First-principles data

According to DFT-PBEsol, LaTiAs$_{2}$ (R-3m) has a volume of 21.8 Å³/atom.

At the DFT-PBEsol level, BaAl$_{2}$Te$_{4}$ (I422) shows a volume of 34.0 Å³/atom. Experiment gives BaAl2Te4 (P4/nbm) a volume of 34.77 Å³/atom (diffraction).

According to DFT-HSE06, Ti$_{3}$Ir$_{2}$NiGa$_{2}$Al (Amm2) has a volume of 14.5 Å³/atom.

According to r2SCAN+SOC, Pd$_{3}$PtAg$_{2}$S$_{6}$ (P-3m1) (under an applied pressure of 4 GPa) has a volume of 17.6 Å³/atom.